DFT results

According to LDA, GaAl5P3Sb3 in No. 8 (+2% strain applied along the [010] axis) has a longest P–neighbour distance in the first coordination sphere of 2.475 angstrom and a mean transverse normal strain of -0.506 %.
At the PBE+D3(BJ) level, vanadium(IV) sulfide (VS2) in No. 160 (in the NbS2 lattice) shows a bare c-axis plasma frequency ω_p,c of 1.094 eV, an orientation-averaged ρλ product of 36.16 10⁻¹⁶ Ω m², an in-plane ρλ product of 26.63 10⁻¹⁶ Ω m² and an out-of-plane (c-axis) ρλ product of 127.1 10⁻¹⁶ Ω m².
At the GFN1-xTB (tight binding) level, B3P2N in No. 36 shows a lowest optical phonon frequency at Γ (imaginary shown as negative) of 183.9 1/cm.
At the LDA level, Sr3Fe2O5 in No. 71 (+1% biaxial strain parallel to (001)) (remark: doubtful) shows a magnetic moment per atom of 0.51 μB per atom.
At the PBEsol level, IrCo2 in No. 164 (+1.2% strain applied along the [0001] axis) (remark: not the ground state) shows a magnetic moment per atom of 1.13 μB per atom.
At the PET-OMat-S+D3(BJ) (machine-learned potential) level, cadmium dichloride (CdCl2) in No. 166 shows a volume of 25.2 A^3/atom. As measured, it has a volume of 24.94 Å³/atom (diffraction).
At the r2SCAN level, CuAl in No. 187 (-2.25% strain applied along the [0001] axis) shows a lowest optical phonon frequency at Γ (imaginary shown as negative) of 194.8 1/cm.
According to rev-vdW-DF2, Ge2SSe in No. 11 (+1.5% strain applied along the [010] axis) has an effective mass of electrons of 0.26 m_e.
According to PBEsol, Nb4C3Si in P63/mmc (-3% uniaxial strain along [0001]) (remark: doubtful) has an electronic density of states near the Fermi level (within about 0.4 eV) of 0.364 states/eV per atom and an E_strain of 8.219 meV/atom.
At the r2SCAN level, lanthanum tristannide (LaSn3) in No. 221 (in the LaPb3 lattice) (remark: doubtful) shows an electronic density of states near the Fermi level (within about 0.2 eV) of 0.573 states/eV per atom and an average v_F of 6.049 10⁵ m/s.
According to PBE, yttrium orthoscandate (YScO3) in No. 10 has a shortest Sc–X distance (X any atom) of 2.030 angstrom.
According to PBEsol, Sc3AlN4 in R-3m has a volume of 10.4 A^3/atom.
According to PBE, InGaAsSb in No. 160 (+1% biaxial strain parallel to (0001)) has a theoretical band-gap energy of 0.00 eV.
According to PBEsol, hexagonal cadmium(II) sulfide has a lowest optical phonon frequency at Γ (imaginary shown as negative) of 41.84 1/cm.
At the r2SCAN level, IrMoO5 in No. 38 (+2.4% biaxial strain parallel to (001)) shows a volume of 13.6 A^3/atom.
According to LDA, MgZn2S3 in No. 156 (+1% biaxial strain parallel to (0001)) has an out-of-plane strain ε_⊥ for the (0001) orientation of -0.698 %.